When Nb4Ru (R-3m) is calculated with PET-OMAD-S (machine-learned potential), the bulk modulus K is 188 GPa. When In2BSb3 (I-4m2) is calculated with SevenNet-l3i5 (machine-learned potential), the bulk modulus K is 46 GPa. When Zn3Si2GeC3S3 (P31m) is calculated with DFT (PBEsol), the bulk modulus K is 130 GPa. We ran MACE-MPA-0+D3(BJ) (machine-learned potential) on RbScTe2 (P6_3/mmc) and found that its bulk modulus K is 33 GPa. When Mn2FePtNi6Pd2 (P1) is calculated with PET-OMat-S (machine-learned potential), the bulk modulus K is 172 GPa. When Ca2VIr3 (P63/mmc) is calculated with PET-OMAD-S (machine-learned potential), the bulk modulus K is 155 GPa. When Cs2ZnSnTe3Se (Cm) is calculated with hybrid DFT (HSE06), the bulk modulus K is 16 GPa. When Nb2Ru3Al (P4/mmm) is calculated with PET-OMat-S (machine-learned potential), the bulk modulus K is 220 GPa. In the lab, Ga2S3 (Cc) shows a bulk modulus of 47 GPa (powder, high-pressure X-ray diffraction). When Ga2S3 (I4_1md) is calculated with SevenNet-0 (machine-learned potential), the bulk modulus K is 26 GPa. We ran DFT (PBEsol) on InGa6P7 (R3) and found that its bulk modulus K is 82 GPa. We ran PET-OMAD-S+D3(BJ) (machine-learned potential) on Hf4SnS10 (C2/m) and found that its bulk modulus K is 47 GPa. We ran hybrid DFT (HSE06) on Rh4NiPt3Ge4 (P-43m) and found that its bulk modulus K is 203 GPa. We ran PET-OMat-S (machine-learned potential) on Pd4Pt2CoAl2 (Cm) and found that its bulk modulus K is 168 GPa. When CdZn2HgSe4 (I-4) is calculated with DFT (LDA), the bulk modulus K is 66 GPa. We ran MACE-MPA-0 (machine-learned potential) on Rb2SrZn2Se4 (C2/m) and found that its bulk modulus K is 21 GPa. When NbMoW4CN5 (Pm) is calculated with PET-MAD-S 1.6 (machine-learned potential), the bulk modulus K is 303 GPa. We ran PET-OMAD-S (machine-learned potential) on Pd3C (P6_322) and found that its bulk modulus K is 206 GPa. When FrRbK2Br3Cl (Pm) is calculated with DFT (r2SCAN), the bulk modulus K is 15 GPa. We ran rVV10 on ScIBr (P2_1/m) and found that its bulk modulus K is 23 GPa. When GaAl2B2P4N (Imm2) is calculated with PET-MAD-S 1.6 (machine-learned potential), the bulk modulus K is 114 GPa. When Co2PdNi (P-6m2) is calculated with SevenNet-0 (machine-learned potential), the bulk modulus K is 236 GPa. We ran PET-OMat-S (machine-learned potential) on Ca3RhCu (Pmmn) and found that its bulk modulus K is 37 GPa. We ran PET-OMat-S (machine-learned potential) on La2Fe2P2N (C2/m) and found that its bulk modulus K is 115 GPa. We ran SevenNet-0 (machine-learned potential) on Ga2Al2Sb3P (Pm) and found that its bulk modulus K is 50 GPa.